Within PET-OMat-S (machine-learned potential), Al3GaSb4 [P-43m, No. 215] is found to have a transverse speed of sound in a polycrystal of 2.582 km/s and an elastic Debye temperature of 274.0 K.

the zinc blende CdS(110) surface (12.6 Å thick) was studied in DFT (PBE), where its mean distance to the nearest neighbour equals 2.523 Å, its distance between the film's outermost nuclei equals 10.81 Å and its shortest distance between two atoms equals 2.487 Å.

MgCdSe2 [R3m] was studied in DFT (PBE), where its formation energy equals -0.94 eV per atom.

Within DFT (PBEsol), TiGe2O6 [C2/c] is found to have a shortest distance between two atoms of 1.760 Å.

Pb4HfNbTi2O12 [Amm2] was studied in DFT (PBEsol), where its density equals 8.786 g/cm³, its mean distance to the nearest neighbour equals 2.034 Å, its lattice constant a equals 7.974 Å, its lattice constant b equals 8.014 Å, its lattice constant c equals 8.209 Å and its mean distance from Hf to its 6 nearest neighbours equals 2.077 Å.

Within BLYP, Si10C8SnGe [P1] is found to have a density of states within about 0.4 eV of the Fermi level of 0.079 states/eV per atom.

LiAsSe2 [C2/m] was studied in DFT (PBEsol), where its volume equals 20.5 Å³ per atom. When LiAsSe2 (Cc) is measured, the volume is 21.74 Å³/atom (100 K, diffraction).

Ir2MoWO10 [Cm, No. 8] was studied in DFT (r2SCAN) (remark: doubtful: it includes the strain energy of another functional's geometry), where its formation energy equals -1.45 eV per atom.

Within SevenNet-l3i5 (machine-learned potential), B(C) (site 6 of 6) in GeSi5C6 [P3m1, No. 156] (1-in-24 replacement) is found to have a substitution energy of 1.01 eV.

Within hybrid DFT (HSE06), a two-dimensional crystal of HfZr2SeS5 is found to have a calculated band gap of 1.77 eV.

Within DFT (PBEsol), O(N) (next to 6 Mo) in Mo3CrN4 [P-6m2, No. 187] (1-in-16 replacement) (remark: doubtful) is found to have a density of states within about 0.4 eV of the Fermi level of 0.584 states/eV per atom.

the Zr2NiZnGe2(010) surface [Immm, No. 71] (3.8 Å thick) was studied in DFT (PBEsol), where its surface energy equals 2.03 J/m².

Within mBJ, K3TaSb2O9 [P-3m1, No. 164] is found to have a calculated widest gap near the Fermi level of 2.800 eV and a calculated gap between filled and empty levels of 2.800 eV.

Within DFT (PBEsol), Mg(i)^{0} in CaMg14Nb [P-6m2, No. 187] (cell size N_atoms = 48) is found to have a density of states within about 0.4 eV of the Fermi level of 0.574 states/eV per atom.

the NaNCO(11-20) surface [R3m, No. 160] (6.9 Å thick) was studied in DFT (PBE) (remark: doubtful: it includes the strain energy of another functional's geometry), where its surface energy equals 0.19 J/m².

Na3W5 [R32, No. 155] was studied in DFT (PBE), where its density of states within about 0.4 eV of the Fermi level equals 0.904 states/eV per atom.